| formula | space group | case | measured | functional | V/N [Å³/atom] |
|---|---|---|---|---|---|
| AlCu | P6/mmm | -2.4% uniaxial strain along [1-100] | unstrained AlCu (C2/m): volume 14.03 Å³/atom (diffraction) | AM05 | 14.7 |
| In3As2Sb | P63mc | - | - | r2SCAN | 30.7 |
| AgHg2InSe4 | I-42m, tetragonal | (001)-plane biaxial strain: -2% | - | HSE06 | 28.4 |
| Zr3Mo | Immm, orthorhombic | - | - | EAM (force field) | 20.7 |
| Ni4ZnCuAl2 | Cmmm, orthorhombic | - | - | N12 | 11.5 |
| Ba2SiSe5 | Cm, monoclinic | - | - | r2SCAN | 31.1 |
| CaAuAl | P-62m | - | - | HISS | 21.6 |
| YCd2AsO6 | R3, rhombohedral | - | - | r²SCAN+D3(BJ) | 12.0 |
| ZrAuGa | P63mc, hexagonal | - | - | r2SCAN | 18.6 |
| ZrMnAu4 | C2/m, monoclinic | - | - | SevenNet-l3i5 (machine-learned potential) | 18.4 |
| CsRb5Au2Br4 | C2/m | - | - | MACE-MPA-0 (machine-learned potential) | 43.3 |
| Ca2LaSi6 | P6/mmm, hexagonal | - | - | PBEsol | 20.2 |
| TiGeO4 | Cmmm, orthorhombic | ε_[001] = +0.75%, uniaxial | - | rMS-RPBEl | 10.2 |
| In3GaN4 | I-42m, tetragonal | - | - | GFN1-xTB (tight binding) | 16.0 |
| NbS (niobium monosulfide) | P-6m2, hexagonal | (10-10)-plane biaxial strain: -2% | unstrained NbS (P-6m2): volume 15.55 Å³/atom (diffraction) | rev-vdW-DF2 | 15.4 |
| SrCuGe3 | I4mm, tetragonal | - | - | PBEsol | 19.5 |
| Mo2CoB2 | Immm, orthorhombic | - | - | MACE-MPA-0 (machine-learned potential) | 10.3 |
| La2Rh3Ge | R-3m | -3% biaxial strain in the (0001) plane | - | PBEsol | 17.7 |
| NaLuO2 | I41/amd, tetragonal | - | - | LAK | 13.0 |
| zinc-blende AlAs | F-43m | -0.5% biaxial strain in the (111) plane | unstrained AlAs (F-43m): volume 22.67 Å³/atom (diffraction) | MACE-MPA-0 (machine-learned potential) | 23.2 |
| ZrIn2Ga | P4/mmm, tetragonal | - | - | r2SCAN | 20.7 |
| Y2HfZrN2O4 | C2, monoclinic | - | - | PBEsol | 13.0 |
| TiSiC2 | P63mc, hexagonal | - | - | TPSS | 11.8 |
| Au2CdI4 | I-42m, tetragonal | - | - | r²SCAN+rVV10 | 35.3 |